Crystal, Symmetry, Case, Functional, Result, expt.
ScAuZnAl intermetallic, No. 216, -, DFT-PBEsol, Debye temperature (elastic) 269.8 K, -
B7NP6, No. 119, -2.4% uniaxial strain along [001], PET-MAD-S 1.6 (machine-learned potential), ΔE vs. the undeformed cell 6.636 meV/atom; axial stress under uniaxial loading (tensile positive) -7.938 GPa, -
CBrN, No. 59, at 6 GPa, r2SCAN+D3(BJ), volume per atom 16.5 Å³/atom, -
TaMo6 intermetallic, No. 166, -1% biaxial strain in the (0001) plane, r2SCAN+SOC, theoretical VBM–CBM gap 0.00 eV, -
Zr2CO, R-3m, -0.5% uniaxial strain along [0001], AM05, average DOS within approximately ±0.2 eV of the Fermi level 0.292 states/eV per atom; average vF 6.922 10⁵ m/s; ΔE vs. the undeformed cell 0.290 meV/atom; axial stress under uniaxial loading (tensile positive) -1.239 GPa, -
φ-AgIn2, I4/mcm, -, HISS, volume per atom 22.4 Å³/atom, volume = 22.17 Å³/atom (diffraction)
iridium copper zinc silicide IrCuZn4Si2, No. 187, -, mBEEF, average DOS within approximately ±0.2 eV of the Fermi level 0.262 states/eV per atom, -
HfV2In4 intermetallic, No. 139, -, MS-PBEl, volume per atom 19.2 Å³/atom, -
rubidium gold bromide Rb3AuBr2, No. 139, -, PET-OMat-S (machine-learned potential), volume per atom 44.0 Å³/atom, -
cesium thorium gold telluride Cs2ThAu2Te4, No. 12, -, DFT-r2SCAN, formation enthalpy -1.07 eV atom⁻¹, -
Cu3SbS4, No. 215, -, optB88-vdW, formation enthalpy -0.34 eV atom⁻¹, "Cu3SbS4 (I-42m): formation enthalpy = -200 kJ/mol (298 K, EMF)"
open-framework Si (Si24), -, -0.8% uniaxial strain along [010], spline MEAM (force field), volume per atom 21.0 Å³/atom, unstrained Si (Fd-3m): volume = 20.02 Å³/atom (diffraction)